| Compound | Space group | System | Functional | Remark | Bulk modulus [GPa] | observed |
|---|---|---|---|---|---|---|
| MgPbO<sub>2</sub> (magnesium lead oxide) | P4mm, no. 99 | - | r2SCAN+rVV10 | - | 34 | - |
| CrTiCN | P4/mmm | - | DFT (PBEsol) | - | 262 | - |
| AgInSe<sub>2</sub> (silver indium selenide) | P3m1, no. 156 | - | PET-OMat-S (machine-learned potential) | - | 41 | AgInSe2 (chalcopyrite, I-42d): bulk modulus 42 GPa |
| Sn<sub>2</sub>CO<sub>2</sub> | I-4m2, no. 119 | - | MACE-MPA-0+D3(BJ) (machine-learned potential) | doubtful: the cell is unstable against strain in DFT | 85 | - |
| W<sub>2</sub>F<sub>5</sub> (tungsten fluoride) | P4/mmm, no. 123 | - | DFT (PBEsol) | - | 111 | - |
| Sc<sub>3</sub>InAl<sub>3</sub>N<sub>7</sub> (scandium indium aluminum nitride) | I4mm, no. 107 | - | DFT (PBEsol) | - | 212 | - |
| AgGaS<sub>2</sub> (silver gallium sulfide) | I-42d, no. 122 | on the lattice of AgGaSe2 | DFT (PBEsol) | - | 32 | unstrained AgGaS2 (I-42d): bulk modulus 60 GPa (isothermal, static compression) |
| Mn-Fe-Pd compound MnFePd<sub>2</sub> | Pmmm, no. 47 | - | MACE-MPA-0 (machine-learned potential) | not the ground state | 153 | - |
| W<sub>3</sub>Mo<sub>2</sub>Si<sub>10</sub> (tungsten molybdenum silicide) | C2/m, no. 12 | - | PET-OMAD-S (machine-learned potential) | - | 209 | - |
| ZnHgSeTe | Pmm2, no. 25 | - | DFT (PBE) | - | 43 | - |
| diamond-cubic Ge | Fd-3m | - | GFN1-xTB (tight binding) | - | 69 | bulk modulus 75 GPa (diamond, single crystal, adiabatic) |
| Pt4S5Se3 | Cm | - | MACE-MPA-0 (machine-learned potential) | - | 56 | - |
| LaBiAl2O6 | Fm-3m | on the lattice of LaYAl2O6 | SevenNet-l3i5 (machine-learned potential) | - | 212 | - |
| HfNb<sub>3</sub>N<sub>4</sub> (hafnium niobium nitride) | P-6m2, no. 187 | - | MACE-MPA-0 (machine-learned potential) | - | 339 | - |
| In-Pb compound InPb | R-3m, no. 166 | - | DFT (PBE) | - | 38 | - |
| AlGaP<sub>2</sub> (aluminum gallium phosphide) | P-4m2, no. 115 | - | DFT (PBE) | - | 80 | - |
| Ru-Rh-Co compound RuRh<sub>3</sub>Co<sub>2</sub> | C2/m, no. 12 | - | SevenNet-l3i5 (machine-learned potential) | - | 208 | - |
| body-centered cubic Mo | - | - | revPBE | - | 263 | bulk modulus 262.6 GPa (298 K, ultrasonic pulse superposition) |
| LiAgS<sub>2</sub> (lithium silver sulfide) | Pnnm, no. 58 | - | PET-OMAD-S (machine-learned potential) | - | 40 | - |
| Pd-Au-Sn compound Pd<sub>5</sub>AuSn<sub>2</sub> | Amm2, no. 38 | - | PET-OMat-S (machine-learned potential) | - | 138 | - |
| Re-Cu compound ReCu | P4/mmm, no. 123 | - | PET-OMAD-S (machine-learned potential) | - | 257 | - |
| BaHfMoO<sub>6</sub> (barium hafnium molybdenum oxide) | F-43m, no. 216 | - | PET-MAD-S 1.6 (machine-learned potential) | - | 183 | - |
| Cd<sub>2</sub>SeTe | P-4m2, no. 115 | - | BLYP | - | 35 | - |
| MgCl<sub>2</sub> (magnesium chloride) | P6<sub>3</sub>/mmc, no. 194 | - | PET-OMat-S (machine-learned potential) | - | 35 | - |